Computed values

ordered K1.25Na0.75O (Imm2, no. 44) by DFT (LDA) -> calculated band gap 0.75 eV
HfNi2As2 (P-3m1), (11-20) surface, 5.9 Å film by HISS -> calculated band gap 0.00 eV
LaPd2Ga (P6_3/mmc, no. 194), (10-10) face, 3.8 Å film by hybrid DFT (HSE06) -> calculated band gap 0.00 eV
GeTe2, (001) surface slab, about 12 Å thick, with Se for the outermost Te by hybrid DFT (HSE06) -> calculated band gap 0.80 eV
D03 WTa3 by optB88-vdW -> calculated band gap 0.00 eV
Ba2Sr2Ca3 (P-1), (010) surface, 17.0 Å film by hybrid DFT (HSE06) -> calculated band gap 0.00 eV
Cu2GeS3 (Fdd2, no. 43), (010) face, 5.6 Å film by hybrid DFT (HSE06) -> calculated band gap 0.70 eV [expt.: bulk Cu2GeS3 (Cc): band gap = 1.65 eV (powder, 295 K, quantum-efficiency edge)]
Ca3TaN3 (Cmcm, no. 63), (001) face, 7.6 Å film by hybrid DFT (HSE06) -> calculated band gap 0.46 eV
SrGaAlS4 (P4/nbm, no. 125) by TM -> calculated band gap 2.85 eV
Ag9Cu (C2/m, no. 12) by hybrid DFT (HSE06) -> calculated band gap 0.00 eV
NbSnTe3Se (Pm, no. 6) by HSE03 -> calculated band gap 0.00 eV
HfZrTiVTe8 (Cm) by v2-sregTM -> calculated band gap 0.00 eV
MgSe (Cm) by DFT (LDA) -> calculated band gap 2.40 eV [expt.: MgSe (zinc blende, F-43m): band gap = 4.05 eV (300 K)]
Ta2AgAl3 (P6_3/mmc, no. 194), (10-10) face, 4.5 Å film by hybrid DFT (HSE06) -> calculated band gap 0.00 eV
Cr2TeO6, (001) surface slab, about 9 Å thick, with Se for the outermost O by HSE12s -> calculated band gap 0.00 eV
LaPdGeN (P4/nmm), (100) surface, 7.9 Å film by hybrid DFT (HSE06) -> calculated band gap 0.00 eV
CaMnSb2 (P4/nmm, no. 129), (100) face, 10.7 Å film by DFT (r2SCAN) (remark: not the ground state) -> calculated band gap 0.00 eV
Ca3InO (P6_3/mmc, no. 194), (11-20) face, 10.2 Å film by hybrid DFT (HSE06) -> calculated band gap 0.00 eV
Ca2RhAl (R3m, no. 160) by PBEsol+DMFT -> calculated band gap 0.00 eV
ZrPd2Au (I4/mmm), (100) surface, 8.1 Å film by DFT-PBEsol -> calculated band gap 0.00 eV
MgLaCu2Al (I-4m2, no. 119) by r²SCAN+SOC -> calculated band gap 0.00 eV
SrRuGe3 (I4mm) by HISS -> calculated band gap 0.00 eV
ZrO2, (110) surface slab, about 7 Å thick, with Se for the outermost O by mBEEF (remark: doubtful: the gap is so narrow that the bands may be crossed or inverted) -> calculated band gap 0.12 eV
RhTeCl (C2/m), sheet, 3 layers by rVV10 -> calculated band gap 0.73 eV [expt.: bulk RhTeCl (C2/m): band gap = 0.7 eV (295 K, transmission EELS excitation onset)]
Au5Ag4Zn4 (I4/m, no. 87), (110) face, 7.1 Å film by hybrid DFT (HSE06) -> calculated band gap 0.00 eV
BaSrUNiO6 (F-43m) by hybrid DFT (HSE06) -> calculated band gap 3.28 eV
FePd6Zn5 (C2/m), (100) surface, 19.6 Å film by HISS -> calculated band gap 0.00 eV
Sb2NiCS2 (Cm) by DFT-PBEsol -> calculated band gap 0.00 eV
triclinic CuWO4 by hybrid DFT (HSE06) (remark: not the ground state) -> calculated band gap 2.93 eV [expt.: band gap = 2.25 eV]
Y4Ru2Ag (R-3m, no. 166) by optB88-vdW -> calculated band gap 0.00 eV
Ru5Rh (R32, no. 155), (10-10) face, 4.0 Å film by HISS -> calculated band gap 0.00 eV
CsRbK2Pd2Te4 (C2) by hybrid DFT (HSE06) -> calculated band gap 1.10 eV